r²SCAN run on Nb4GeC2As (P-6m2) finished: bandwidth of hyperbolic dispersion = 0.00 eV, absorptive part ε2 of the interband dielectric function averaged from 800 to 2500 nm = 35
r2SCAN+rVV10 run on SnClF3 (R-3) finished: formation energy relative to the convex hull = 77 meV atom⁻¹, cohesive energy per atom = 3.73 eV atom⁻¹, density = 3.72 g/cm3, ΔEf with SOC = -2.242 eV atom⁻¹
r²SCAN run on B2 ZnAu (Pm-3m, cubic) finished: density of states at the Fermi level with spin-orbit coupling = 0.23 per eV per atom
r²SCAN run on intermetallic Ba₅ZnIn₄ (P4/mmm, tetragonal) finished: average Bader volume per Ba atom = 31.4 Å³, average Bader volume per Zn atom = 38.5 Å³, average Bader volume per In atom = 45.8 Å³
r²SCAN run on YIrSb (yttrium iridium antimonide) (P-62m, hexagonal) (remark: metallic, and in good metals electrons carry most of the heat) finished: K/μ = 2.23, longitudinal elastic wave velocity (vl) = 4.45 km s⁻¹, sound velocity vT (shear mode) = 2.36 km s⁻¹, mean acoustic wave velocity = 2.64 km s⁻¹, θD = 284 K, κph,min = 0.67 W/(m·K)
HSE run on Zn₂VN₃ (zinc vanadium nitride) (Cmc2₁, orthorhombic) finished: theoretical direct band gap = 2.53 eV, theoretical Eg (with SOC) = 2.34 eV; vs experiment: Zn2VN3 (alloy, P63mc): band gap 2.15 eV (film, optical transmittance edge)
r²SCAN run on Pd₈Sb₂S (C2/m, monoclinic) finished: Vzz(Sb) = 4.13 ×10²¹ V/m², EFG asymmetry parameter η at the Sb site = 0.00, magnitude of CQ(Sb) = 54.2 MHz, maximum antimony nuclear quadrupole resonance (NQR) frequency = 16.3 MHz, Vzz(S) = -1.47 ×10²¹ V/m², EFG asymmetry parameter η at the S site = 0.30
r2SCAN+U run on Np₂ClF₆ (Immm, orthorhombic) finished: 2p orbital population per F atom (occupied states) = 5.5, occupied F 2p band centre relative to EF = -5.26 eV
r²SCAN run on CdGaON (Pca21) finished: elastic modulus c11 = 227 GPa, elastic modulus c12 = 122 GPa, elastic modulus c13 = 93.6 GPa, elastic modulus c22 = 243 GPa, elastic modulus c23 = 103 GPa, elastic modulus c33 = 232 GPa
r²SCAN run on intermetallic YSc₅Ni₆ (Cmmm, orthorhombic) finished: 4d orbital population per Y atom (occupied states) = 2.5, occupied Y 4d band centre relative to EF = -2.40 eV, 3d orbital population per Sc atom (occupied states) = 1.9, occupied Sc 3d band centre relative to EF = -2.16 eV, 3d orbital population per Ni atom (occupied states) = 8.9, occupied Ni 3d band centre relative to EF = -2.05 eV
r2SCAN shifted to the HSE06 gap run on α-VAgO₃ finished: refractive index in the long-wavelength limit = 2.21, high-frequency dielectric constant ε∞ = 4.90, n(589 nm) = 2.34, long-wavelength birefringence = 0.285, birefringence Δn at 589 nm = 0.365, Abbe value = 12
r²SCAN run on intermetallic Sc₄RuPd₂In (R-3m, rhombohedral) finished: shear modulus = 37.5 GPa, Young's modulus E = 101 GPa, lateral contraction ratio ν = 0.35, density = 6.80 g/cm3, incompressibility K = 109 GPa, AU = 0.37
r2SCAN+rVV10 run on La₆AsP₂S₃ (C2/m, monoclinic) finished: imaginary dielectric function ε2 (interband only) at 0.5 eV = 3.5, imaginary dielectric function ε2 (interband only) at 0.75 eV = 1.1, imaginary dielectric function ε2 (interband only) at 1 eV = 0.44, imaginary dielectric function ε2 (interband only) at 1.25 eV = 0.25, imaginary dielectric function ε2 (interband only) at 1.5 eV = 0.22, imaginary dielectric function ε2 (interband only) at 2 eV = 0.78
r2SCAN+U run on CaMnGe2O7 (C2) finished: bulk modulus B = 129 GPa
r²SCAN run on intermetallic La₃Pd₂Au₄ (C2/m, monoclinic) finished: 5d orbital population per Au atom (occupied states) = 9.6, occupied Au 5d band centre relative to EF = -4.77 eV
r²SCAN run on Sr₂Ir₃AuGe₄ (strontium iridium gold germanide) (P-4m2, tetragonal) finished: volume per atom = 19.4 Å³/atom
r²SCAN run on AgPuS₂ (silver plutonium sulfide) (P2₁/m, monoclinic) finished: volume per atom = 24.8 Å³/atom
r²SCAN run on intermetallic PdSn₃ (Cmce, orthorhombic) finished: density of states at the Fermi level with spin-orbit coupling = 0.38 per eV per atom
r²SCAN run on MgTiPdIn (P4mm) finished: reflectance dip wavelength = 520 nm, dip reflectance = 50 %
r2SCAN+rVV10 run on Sr₅InSe₆ (strontium indium selenide) (C2/m, monoclinic) finished: minimum indium–selenium bond distance d_min = 3.04 Å, minimum strontium–selenium bond distance d_min = 3.09 Å
r²SCAN run on intermetallic VPd₅Pt₆ (Cmmm, orthorhombic) finished: ωp = 4.58 eV, Fermi-surface rms average of vF = 3.20 ×10⁵ m/s, resistivity–mean free path product (ρλ) = 8.65 ×10⁻¹⁶ Ω m², plasma frequency along the direction where it is lowest = 4.03 eV, plasma frequency along the direction where it is highest = 5.00 eV, ρλ along the most favorable axis = 7.17 ×10⁻¹⁶ Ω m²
r2SCAN+rVV10 run on CrO₂F₄ (P-1, triclinic) finished: conduction-band density-of-states effective mass = 12 m0, NC (300 K) = 1.1e+21 cm⁻³, E(next same-spin CB) − E(lowest CB) = 1.72 eV, hole mass = 11 m0, valence band DOS mass = 20 m0, effective DOS Nv (T = 300 K) = 2.2e+21 cm⁻³
r²SCAN run on intermetallic Pu₂Ir₃Al (R-3m, rhombohedral) finished: Fermi-level density of states = 0.92 per eV per atom
HSE run on CsAgCl₃ (cesium silver chloride) (I4/mmm, tetragonal) finished: theoretical VBM–CBM gap = 0.00 eV